Compound	Space group	Case	measured	Method	Computed minimum direct band gap [eV]
FHfN	F-43m	-	-	r²SCAN	4.686
rutile O2Ti	P42/mnm	-	smallest direct gap 3.2 eV (rutile)	HSEsol	3.285
K3PCl6	Fm-3m	-	-	GLLB-SC	4.612
CdHgZn2S4	P3m1	+1.2% biaxial strain in the (0001) plane	-	PBEsol0	2.178
zinc-blende CdO	-	-	CdO (Fm-3m): smallest direct gap 2.2 eV	HSE	0.999
dolomite CaMgC2O6	R-3	-3.6% biaxial strain in the (0001) plane, other dimensions held	-	WC	5.444
FeSi-type RuSi	-	-	band gap 0.31 eV (activated resistivity)	GGA-PBEsol	0.309
GeO4Sn	Cmmm	same cell size and shape as TiGeO4	-	GGA-PBE	2.087